Simulation summary

Formula; Space group; Case; Theory; Remark; Result; measured
cubic perovskite SrNbO3; Pm-3m; +2.4% biaxial strain in the (001) plane, other dimensions held; PBEsol; -; average in-plane stress (σ_xx + σ_yy)/2 (tensile > 0) 9.444 GPa; -
HfPtSi; F-43m; -; PET-MAD-S 1.6 (machine-learned potential); -; "Hill shear modulus 67.89 GPa; Hill Young's modulus E_H 180.2 GPa; C11 246.3 GPa; C12 137.9 GPa; C44 78.91 GPa; isotropic Poisson ratio (VRH) 0.327"; -
Ba1 O6 Pb1 Zr2; P4/mmm; -4.5% uniaxial strain along [110], other dimensions held; LDA; -; "mean nearest-neighbor separation 2.187 Å; minimum distance from Zr to its nearest neighbors 2.023 Å; maximum distance from Zr to its first-shell neighbors 2.088 Å"; -
Cd1 O8 W2 Zn1; P2; -2% biaxial strain in the (001) plane; PBEsol; -; "a-axis length 4.741 Å; unit cell dimension b 5.726 Å; cell length c 5.094 Å; D_calc 8.089 g cm⁻³; mean nearest-neighbor separation 1.892 Å; minimum distance from O to its nearest neighbors 1.796 Å"; -
N2 Ta1 Zr1; P4/mmm; -; PBEsol; -; ΔH_f -1.50 eV atom⁻¹; -
Mo1 O6 W1; Imma; +3.6% uniaxial strain along [001]; LDA; -; V/N 13.9 Å3/atom; -
MnFe2Ni3; Pmmm; -1.2% biaxial strain in the (100) plane; PBEsol; -; net magnetic moment μ 1.32 μB per atom; -
Mg3 O4 Zn1; Pm-3m; -0.8% biaxial strain in the (001) plane; PET-MAD-S 1.6 (machine-learned potential); -; V/N 9.3 Å3/atom; -
GeSi7; R3; -1.5% biaxial strain in the (0001) plane, other dimensions held; Tersoff (force field); -; "ΔE vs. the undeformed cell 5.751 meV per atom; average in-plane stress (σ_xx + σ_yy)/2 (tensile > 0) -3.398 GPa"; -
Dy2 K1 Rb1 S4; C2/m; -2% biaxial strain in the (001) plane; PBE; -; "a-axis length 14.93 Å; unit cell dimension b 3.995 Å; cell length c 7.145 Å; D_calc 4.560 g cm⁻³; mean nearest-neighbor separation 2.863 Å; minimum distance from K to its nearest neighbors 3.189 Å"; -
O3 W1; Pm-3m; +1.6% biaxial strain in the (111) plane; PET-OMAD-S (machine-learned potential); -; V/N 14.0 Å3/atom; unstrained O3 W1 (P21/c): volume 13.24 Å³/atom (diffraction)
Mg1 O2 Zn1; R-3m; +3% uniaxial strain along [0001]; optB88-vdW; -; "ΔE vs. the undeformed cell 7.842 meV per atom; σ_uniaxial (tensile > 0) 8.585 GPa"; -
Zr2GeSiO8; I-4; -; rigid-ion Morse (force field); -; V/N 10.2 Å3/atom; -
KBiTi2O6; Amm2; -; LAK; -; electron band mass 2.69 m0; -
Hf1 O7 Y2 Zr1; Cm; on the lattice of Y2HfTiO7; r2SCAN; doubtful; electron band mass 1.89 m0; -
Pb2ZrHfO6; I4mm; -; TPSS; doubtful: it includes the strain energy of another functional's geometry; ΔH_f -2.60 eV atom⁻¹; -